Computed values

PET-OMat-S+D3(BJ) (machine-learned potential) predicts that InAlGa2TeSe3 [Cm] has an average volume per atom of 27.3 Å^3/atom. In experiments on VNi2Ga (Fm-3m), the volume is 12.23 Å³/atom (diffraction). DFT (PBEsol) gives VNi2Ga [Fm-3m] an average volume per atom of 11.7 Å^3/atom.